Tl2SiF6 (space group Fm-3m), (331) surface by r2SCAN+rVV10 -> surface energy 0.24 J/m²
Na2CuO2 (space group Immm), temperature: 300 by r2SCAN+U (remark: without scattering by spins) -> r2SCAN+U Boltzmann-transport lattice thermal conductivity κ_l along the highest-κ direction at 300 K 30.24 W/mK, average lattice thermal conductivity of the isotopically pure crystal at 300 K (BTE, r2SCAN+U) 16.69 W/mK, r2SCAN+U phonon thermal conductivity in the a direction at 300 K from Boltzmann transport theory 11.23 W/mK, r2SCAN+U phonon thermal conductivity in the b direction at 300 K from the Boltzmann transport equation 30.24 W/mK, c-axis lattice thermal conductivity at 300 K from the Boltzmann transport equation with r2SCAN+U 8.33 W/mK
Pd8Te (space group No. 139) by Ziman's formula (on r2SCAN's electron-phonon coupling, with PBEsol's spin-orbit correction) -> (1/ρ)(dρ/dT) of the phonon-limited resistivity at 300 K in r2SCAN with any SOC correction 0.347 % per K
Be3As2 (space group No. 206), temperature: 900, bands: hse06, carriers: holes, doping: 19 by phonons at Γ and the response to a field (r2SCAN) -> ε_static as supplied to AMSET 16.5, effective polar optical phonon energy 57 meV
ordered MgSe0.5S0.5 (space group No. 115) by DFT (r2SCAN) -> bulk elastic modulus 55 GPa
ZnInF3 (space group No. 194) by DFT (r2SCAN) -> formation enthalpy -2.23 eV atom⁻¹
TaW2C2 (space group No. 166) by r2SCAN, intrinsic part, bands filled at 300 K -> unconventional spin Hall conductivity (r²SCAN, spin polarisation along the spin flow) 80 ħ/e S/cm, r2SCAN SHC -683 ħ/e S/cm
NaAl4W3Re4O27 (space group Pc), (110) surface by DFT (r2SCAN) -> surface energy 1.16 J/m²
Cu2MgPtO4 (space group No. 65) by r2SCAN+U -> ρ 7.39 g cm⁻³
TiOsP (20-21) (space group No. 189) by r2SCAN+rVV10 -> vacuum work function 4.39 eV
Ba4PbBi2SnO12 (space group No. 146) by DFT (r2SCAN) -> magnetization M 0.00 Bohr magnetons per atom
ordered Ga0.2Al0.8N (11-20) (space group No. 156) by DFT (r2SCAN) -> surface energy 2.38 J/m²
Bi2Ti2O7 (space group Ima2) by DFT (r2SCAN) -> bulk elastic modulus 119 GPa
TaNb2HO3 (space group No. 123) by DFT (r2SCAN) -> formation enthalpy -1.89 eV atom⁻¹
ordered BeTe0.8S0.2 (space group No. 82), carriers: holes by full matrix elements in PBEsol, on HSE06's bands -> μ_p (full-matrix-element calculation) 320 cm²/Vs
CuCrSe2 (space group R3m) by r2SCAN+rVV10 -> mean atomic volume 18.8 A^3/atom [observed: volume 18.89 Å³/atom (diffraction)]
CdIn2SnP4 (space group No. 121) by r2SCAN+rVV10 -> magnetization M 0.00 Bohr magnetons per atom
Cs2BiSb (space group No. 14), temperature: 300 by r2SCAN+rVV10 -> lattice thermal conductivity along the most conductive direction at 300 K (BTE, r2SCAN) 0.41 W/mK, average lattice thermal conductivity κ_L at 300 K without isotope scattering (Boltzmann transport equation, r2SCAN) 0.30 W/mK, 4ph scattering rate Γ_4ph normalised by the total rate for heat-carrying modes at 300 K (BTE with r2SCAN force constants) 9.9 %, phonon mean free path at 50% cumulative lattice thermal conductivity at 300 K (BTE, r2SCAN) 9.6 nm, κ_L along a at 300 K (BTE, r2SCAN) 0.20 W/mK, lattice thermal cond. κ_latt ∥ b (T = 300 K, r2SCAN, Boltzmann eq.) 0.41 W/mK
KPbLaSn2Te5 (space group No. 160) by HSE06+D3 -> computed E_g 0.72 eV
YSn2 (space group No. 63), spin-orbit: if heavy by Ziman's formula (on r2SCAN's electron-phonon coupling, with PBEsol's spin-orbit correction) -> (1/ρ)(dρ/dT) of the phonon-limited resistivity at 300 K in r2SCAN with any SOC correction 0.347 % per K
CrVN2 (space group No. 164) by revTPSS -> mean atomic volume 8.3 A^3/atom
AgGaGe2P4 (space group I-4), temperature: 300, grain: 50 by Boltzmann equation in PET-MAD, on a structure that the potential relaxed and DFT didn't -> average lattice thermal conductivity at 300 K from the Boltzmann transport equation with a machine-learned potential 12.84 W/mK, phonon thermal conductivity in the direction of highest conductivity at 300 K from Boltzmann transport calculations with an ML potential 13.62 W/mK, lowest directional lattice thermal conductivity at 300 K from the Boltzmann transport equation with a machine-learning interatomic potential 11.27 W/mK, lattice thermal conductivity anisotropy ratio κ_max/κ_min at 300 K (BTE, machine-learned potential) 1.21, direction-averaged LTC in the isotopically pure limit at 300 K (MLP-based phonon BTE) 13.18 W/mK, mean relative phonon linewidth at 300 K (BTE, machine-learning potential) 0.74 %
PtSn3S8 (space group P4332) by HSE06+D3 -> magnetization M 0.00 Bohr magnetons per atom
InGeTe2 (space group No. 123) by DFT (PBEsol) -> G 20 GPa, Young's modulus of elasticity 53 GPa
Nb9Bi (space group P4/mmm) by DFT (r2SCAN) -> formation enthalpy 0.05 eV atom⁻¹
Y4NiRh3BiTe3 (space group R3m), (11-20) surface, no spin by r2SCAN+rVV10 (remark: may be polar) -> surface energy 1.24 J/m²
VO (space group No. 194) by DFT (r2SCAN) -> maximum atomic magnetic moment μ_max 1.97 Bohr magnetons, spontaneous magnetization 0.00 T, energy by which FM order is favored over the best competing order -500 meV per magnetic atom
Hf2B2N (space group No. 166) by DFT (r2SCAN) -> bulk elastic modulus 264 GPa
CuGe2P3 (space group Imm2) by hybrid DFT (HSE06) -> computed direct band gap 0.58 eV, ρ 4.34 g cm⁻³, E_compound − E_competing phases 8 meV/atom [observed: CuGe2P3 (E1, F-43m): optical gap 0.9 eV (powder, 300 K, diffuse reflection); CuGe2P3 (phase not stated): density 4.318 g/cm³]
TiTaNb2 (space group No. 225) by DFT (r2SCAN) -> magnetization M 0.31 Bohr magnetons per atom
Ag3Sn2Si3P6 (space group No. 217) by r2SCAN with the gap of HSE06, with independent particles -> film k at 365 nm 2.42, n (film, λ = 365 nm) 3.97
Pd7AuGe (space group Imm2) by DFT (PBEsol) -> G 33 GPa, Young's modulus of elasticity 92 GPa